First-principles data

Cr2MoVN4 [P3m1]
functional: MACE-MPA-0 (machine-learned potential)
Hill-averaged shear modulus GH: 145.2 GPa
VRH-averaged elastic modulus E: 377.1 GPa
C11: 483.8 GPa
C12: 193.6 GPa
C13: 213.6 GPa
C33: 618.5 GPa

Fe6SiGe2 [P-62m]
functional: DFT (r2SCAN)
bulk modulus K: 175 GPa

Ge6S5Te [C2/m]
functional: hybrid DFT (HSE06)
remark: doubtful: it includes the strain energy of another functional's geometry
formation energy per atom: -0.07 eV/atom

Ge2Si [I4/mcm]
functional: hybrid DFT (HSE06)
calculated VBM–CBM gap: 0.00 eV

LaIr2Al2 [I4/mmm]
functional: DFT-PBEsol
bulk resistivity × MFP, basal plane: 21.86 10⁻¹⁶ Ω m²
ρλ along the c-axis: 8.338 10⁻¹⁶ Ω m²
ν_VRH: 0.308
polycrystalline longitudinal elastic wave velocity vl: 4.406 km/s
shear sound speed (polycrystalline): 2.322 km/s
θD from elastic constants: 291.7 K

vacancy-ordered double perovskite Rb2SeBr6
functional: DFT (r2SCAN)
V/N: 33.4 Å³/atom

ordered TaMo1.5W0.5 [Cmmm]
functional: DFT (r2SCAN)
mean interatomic distance between molybdenum and its 8 nearest neighbouring atoms: 2.769 angstrom

Cu2CdSnS2Se2 [Fmm2]
functional: MS1
calculated VBM–CBM gap: 0.15 eV

AlAuOSe [Cmme]
functional: DFT (r2SCAN)
crystallographic density Dx: 8.307 g/cm³
mean nearest-neighbour (NN) spacing: 2.276 angstrom
lattice constant a: 5.147 angstrom
unit-cell edge length b: 5.229 angstrom
c lattice constant: 9.475 angstrom
mean Al-site bond distance (CN = 4): 1.990 angstrom

GdFe2Si2 [I4/mmm]
functional: DFT-PBEsol
DOS within ~0.4 eV of EF: 0.955 states/eV per atom
highest Γ-point phonon frequency of the simulation cell: 429.9 cm⁻¹
largest atomic spin magnetic moment: 6.982 μB

ordered Rb0.5Li0.5O3 [C2/m]
functional: hybrid DFT (HSE06)
DOS within ~0.2 eV of EF: 0.692 states/eV per atom

GaAlB2As4 [Amm2]
functional: PET-OMAD-S (machine-learned potential)
θD from elastic constants: 424.4 K

MgZn2CdTe2Se2 [Pm]
functional: hybrid DFT (HSE06)
formation energy per atom: -0.82 eV/atom

CaMg6La [P-6m2]
functional: DFT (r2SCAN)
formation energy per atom: -0.06 eV/atom

Sr2CaMoO6 [C2/m]
functional: HISS
calculated min. direct gap: 4.511 eV
Hill-averaged shear modulus GH: 55.59 GPa
VRH-averaged elastic modulus E: 146.0 GPa
ν_VRH: 0.314
polycrystalline longitudinal elastic wave velocity vl: 6.415 km/s
shear sound speed (polycrystalline): 3.343 km/s
experiment: Sr2CaMoO6 (P21/c): band gap = 2.7 eV (powder, diffuse reflectance)

PbBiVO5 [P-1], -0.5% uniaxial strain parallel to [001]
functional: DFT (r2SCAN)
min. optical phonon freq. at Γ (imag. as negative): 45.65 cm⁻¹
mean high-frequency relative permittivity: 4.840
orientationally averaged refractive index in the long-wavelength limit: 2.200

BaRu2GeAs [I4mm]
functional: optB86b-vdW
formation energy per atom: -0.56 eV/atom

Pd3Si2 [R-3m]
functional: TM
DOS within ~0.2 eV of EF: 0.463 states/eV per atom

NaTlCdSe2 [C2/m]
functional: PET-OMAD-S (machine-learned potential)
V/N: 27.5 Å³/atom

monoclinic ZnMoO4
functional: DFT-PBEsol
remark: without LO-TO splitting
highest-frequency Γ mode without LO–TO splitting: 859 cm⁻¹
experiment: highest zone-centre phonon = 878 cm⁻¹ (powder, FT-Raman)

Zn3SSe2 [I-4m2]
functional: PET-MAD-S 1.6+D3(BJ) (machine-learned potential)
V/N: 21.3 Å³/atom

Cs2KIrH6 [Fm-3m]
functional: vdW-DF2
bulk modulus K: 26 GPa

ordered Si0.4375Ge0.5625 [P3m1]
functional: HISS+SOC
calculated VBM–CBM gap: 0.92 eV

Mg3BN3 [P4/mmm], +1% uniaxial strain parallel to [001]
functional: PET-OMAD-S (machine-learned potential)
V/N: 10.8 Å³/atom
experiment: unstrained Mg3BN3 (P63/mmc): volume = 12.46 Å³/atom (diffraction)

Ca2PdPtH8 [C2/m]
functional: TPSS
ΔH_mix relative to CaPtH4 (Immm) and CaPdH4 (Immm): 0.137 meV atom⁻¹

Sn7C [Pm], +1.8% shear strain between [001] and [010]
functional: SevenNet-l3i5 (machine-learned potential)
min. optical phonon freq. at Γ (imag. as negative): 29.61 cm⁻¹

ordered ZrCuGa0.5Al0.5 [P-6m2]
functional: PBEsol+SOC
DOS within ~0.2 eV of EF: 0.815 states/eV per atom

NbCr3 [Immm]
functional: DFT-PBEsol
V/N: 12.8 Å³/atom

Y2SnSe4 [C2/m]
functional: BLYP
V/N: 32.0 Å³/atom

ordered Zn0.5Hg0.5TiO3 [R3]
functional: DFT (r2SCAN)
lattice constant a: 5.204 angstrom
c lattice constant: 14.34 angstrom
crystallographic density Dx: 6.778 g/cm³
mean nearest-neighbour (NN) spacing: 1.935 angstrom
shortest Ti–X distance (X in the first shell): 1.880 angstrom
largest Ti–ligand distance in the first coordination shell: 2.090 angstrom

La3CuSnSe7 [P63]
functional: DFT (r2SCAN)
remark: without LO-TO splitting
highest-frequency Γ mode without LO–TO splitting: 260 cm⁻¹

P2S3 [Pnma]
functional: GW (G0W0 from r2SCAN)
calculated VBM–CBM gap: 1.31 eV